When YCl [P63/mmc] is calculated with r²SCAN, the atomic volume is 22.2 Å3/atom.

When Rb2Au2Cd [C2/c] is calculated with r²SCAN, the atomic volume is 32.0 Å3/atom.

When TlBS2 [R-3c] is calculated with r²SCAN+rVV10, the atomic volume is 24.0 Å3/atom. When TlBS2 (R-3m) is measured, the volume is 20.49 Å³/atom (diffraction).

We ran r²SCAN+D4 on Ag2SO4 (silver sulfate) [Ccce] and found that its atomic volume is 16.2 Å3/atom. In the lab, Ag2SO4 (Fddd) shows a volume of 13.40 Å³/atom (diffraction).

We ran r²SCAN+rVV10 on Rb2HfSe3 [C2/m] and found that its atomic volume is 30.1 Å3/atom.

We ran r²SCAN on HfZrN2Se [P-6m2] and found that its atomic volume is 15.1 Å3/atom.

We ran HSE on RbHg2TaF8 [P-31c] and found that its atomic volume is 24.1 Å3/atom.

We ran r²SCAN+D4 on 2H-MoSe2 [P63/mmc] and found that its atomic volume is 22.9 Å3/atom.

We ran r²SCAN on YbSiF6 [R-3] and found that its atomic volume is 13.5 Å3/atom.

We ran r²SCAN on Tm2GaGe2 [P4/mbm] and found that its atomic volume is 20.6 Å3/atom.

We ran r²SCAN on HfB (hafnium monoboride) [Cmcm] and found that its atomic volume is 12.9 Å3/atom.

We ran r²SCAN+rVV10 on Y3Al [Pm-3m] and found that its atomic volume is 27.2 Å3/atom.

When Li2CeBr4Cl2 [C2/m] is calculated with r²SCAN+rVV10, the atomic volume is 27.1 Å3/atom.

We ran r²SCAN on Li2Be2SiTe5 [P1] and found that its atomic volume is 26.3 Å3/atom.

We ran r²SCAN on Hg24(B3O6)3(BO3)5 [R3] and found that its atomic volume is 17.0 Å3/atom.

When Li5S2Br [P3m1] is calculated with r²SCAN, the atomic volume is 17.9 Å3/atom.

We ran r²SCAN on CuBe2InTe4 [I-4] and found that its atomic volume is 26.2 Å3/atom.

When Cu3Ga3Te2I8 [C222] is calculated with HSE06+D3, the atomic volume is 31.8 Å3/atom.

We ran r²SCAN on ZrCoH6 [F-43m] and found that its atomic volume is 7.5 Å3/atom.

We ran r²SCAN+rVV10 on eta-Cu2In [P6_3/mmc] and found that its atomic volume is 14.7 Å3/atom.

When Y2CI [P6_3/mmc] is calculated with GGA-PBE, the atomic volume is 22.7 Å3/atom.

When Cs2HgSe2 [Pbam] is calculated with r²SCAN+rVV10, the atomic volume is 40.0 Å3/atom. Measurements on it find a volume of 39.83 Å³/atom (100 K, diffraction).

When BaSrPt [Pnma] is calculated with r²SCAN, the atomic volume is 33.4 Å3/atom.

When CuZnCl3 [R-3c] is calculated with r²SCAN+rVV10, the atomic volume is 19.1 Å3/atom.

When Sc3BN [P3m1] is calculated with r²SCAN, the atomic volume is 15.6 Å3/atom.

We ran r²SCAN on TlReO4 (thallium perrhenate) [Cmc2_1] and found that its atomic volume is 18.6 Å3/atom. In experiments on TlReO4 (P21/c), the volume is 18.22 Å³/atom (diffraction).

We ran r²SCAN on NaBa3Ge4 [Pmm2] and found that its atomic volume is 31.6 Å3/atom.

When CdZrO3 (cadmium zirconate) [R3c] is calculated with r²SCAN+rVV10, the atomic volume is 12.9 Å3/atom.

We ran r²SCAN+rVV10 on TiO(SO4) (titanyl sulfate) [P2_1/c] and found that its atomic volume is 11.7 Å3/atom. When TiO(SO4) (Pnma) is measured, the volume is 12.95 Å³/atom (298 K, diffraction).

We ran r²SCAN on Sn2WO5 [P2_12_12_1] (spin-restricted) and found that its atomic volume is 15.0 Å3/atom.

When NaCaP [Pnma] is calculated with r²SCAN+rVV10, the atomic volume is 24.3 Å3/atom.

When Zr6PbSn [Pm-3] is calculated with GGA-PBEsol, the atomic volume is 21.8 Å3/atom.